First-principles data

NiPS3, sheet, +4.5% biaxial strain in its plane by optB88-vdW (remark: doubtful) -> density of states within about 0.2 eV of the Fermi level 0.817 states/eV per atom, energy relative to the unstrained cell 39.86 meV/atom, mean in-plane stress, positive in tension 4.324 N/m
Li in Im-3m by PBE -> density of states within about 0.2 eV of the Fermi level 0.480 states/eV per atom, mean Fermi velocity 8.373 10⁵ m/s, shear modulus (Hill average) 4.33 GPa, Young's modulus (Hill average) 11.79 GPa, elastic constant C11 15.23 GPa, elastic constant C12 13.66 GPa [experiment: shear modulus = 4.24 GPa, Young's modulus = 10.7 GPa (298 K, Hill average of elastic constants measured by nanoindentation), C11 = 13.5 GPa (cubic, single crystal, 298 K, adiabatic), C12 = 11.44 GPa (bcc, single crystal, 298 K)]